Simulation summary

1. TaMo2C in I4/mmm: r2SCAN net magnetization 0.00 Bohr magnetons per atom
2. ordered Si3I0.5Br0.5 in P2/m, #10: r²SCAN+D4 energy separation between the VBM and the opposite-spin valence band edge 0.00 eV
3. Ti2NbP2H2 in R-3m, #166: r2SCAN (remark: the magnetic order is undecided) largest site-resolved magnetic moment 0.12 Bohr magnetons, μ0M 0.08 T, unsigned degree of spin polarisation at EF 7 %, FM stabilisation energy against the most favourable competing order 1.2 meV per magnetic atom
4. alpha-PrB3O6: r2SCAN atomic volume 10.3 Å³/atom [measured: volume = 10.23 Å³/atom (diffraction)]
5. CaPdAl in Cmcm, #63: r2SCAN atomic volume 20.6 Å³/atom
6. ordered Ba1.5Sr0.5Pd in P-3m1, #164: PBEsol net magnetization 0.00 Bohr magnetons per atom
7. InSnCl3 in R-3, #148: HSE06 calculated VBM–CBM gap 3.33 eV
8. KAlSiO4 in P31c: r²SCAN+rVV10 (remark: without LO-TO splitting) maximum zone-center phonon frequency (no LO-TO splitting) 1126 cm^-1
9. CuAu3S2 in R-3m: r²SCAN+rVV10 theoretical density 8.67 g/cm³, formation energy ΔEcp relative to the most competing phases 78 meV/atom, cohesion energy 3.67 eV/atom
10. cubic Na3PSe4 in I-43m, #217: r²SCAN+rVV10 (remark: without LO-TO splitting) maximum zone-center phonon frequency (no LO-TO splitting) 411 cm^-1
11. CaTh3As4 in Pm-3m, #221: r2SCAN electrical resistivity at 300 K 19.4 μΩ·cm
12. CsSnCl3 in Pna21, #33: r2SCAN theoretical density 3.38 g/cm³, cohesion energy 3.20 eV/atom [measured: CsSnCl3 (monoclinic, P21/c): density = 3.46 g/cm³ (single crystal, X-ray density)]